{"compound": "Be₃Zn₂S₅", "space_group": "R3m", "method": "HSE12", "calculated minimum direct energy gap [eV]": 4.776}
{"compound": "CuAl₂AsS₂", "space_group": "I-4m2", "method": "r²SCAN", "calculated minimum direct energy gap [eV]": 1.306}
{"compound": "MnFeB₂", "space_group": "Amm2", "system": "under biaxial strain of +4.5% in the (001) plane", "method": "AM05", "calculated bandgap energy [eV]": 0.0}
{"compound": "PdPtBr₆", "space_group": "R-3", "method": "r²SCAN", "mean nearest-neighbour distance [Å]": 2.535, "lattice parameter a [Å]": 6.341, "c [Å]": 17.68, "mean bond length between the Br site and its 2 nearest neighbours [Å]": 2.563}
{"compound": "Ca4ZnCd3Si4", "space_group": "Imm2", "method": "PET-MAD-S 1.6 (machine-learned potential)", "atomic volume [Å³/atom]": 23}
{"compound": "ZnCdSe2", "space_group": "P-4m2", "method": "SCAN", "calculated bandgap energy [eV]": 1.2, "measured": "ZnCdSe2 (alloy, F-43m): band gap 2.1 eV (experimental value quoted from Adachi's 2009 compilation)"}
{"compound": "Ca₃Cd", "space_group": "Pm-3m", "method": "GGA-PBEsol", "remark": "doubtful", "mean Fermi velocity ⟨v_F⟩ [10⁵ m/s]": 2.671}
{"compound": "Sc₂InAlN₄", "space_group": "Pm", "system": "uniaxial strain ε = -1% along [010]", "method": "r²SCAN", "remark": "without LO-TO splitting", "highest Γ-point phonon frequency [cm^-1]": 681}
{"compound": "AlRhF₆", "space_group": "R-3", "method": "AM05", "ΔE_f [eV per atom]": -2.6}
{"compound": "CdHg₄SeS₂Te₂", "space_group": "Cm", "method": "GGA-PBEsol", "transverse sound velocity v_t of the polycrystalline aggregate [km s⁻¹]": 1.399, "Debye temperature from elastic constants [K]": 152.1}
{"compound": "Na₃TeF", "space_group": "Pm-3m", "system": "under biaxial strain of -2.4% in the (001) plane", "method": "LDA", "E_strained − E_unstrained [meV atom⁻¹]": 5.972, "average of the two in-plane principal stresses (tension taken as positive) [GPa]": -2.207}
{"compound": "TaIr₂", "space_group": "P2/m", "method": "BEEF-vdW", "DOS within ~0.4 eV of E_F [states/eV per atom]": 0.525}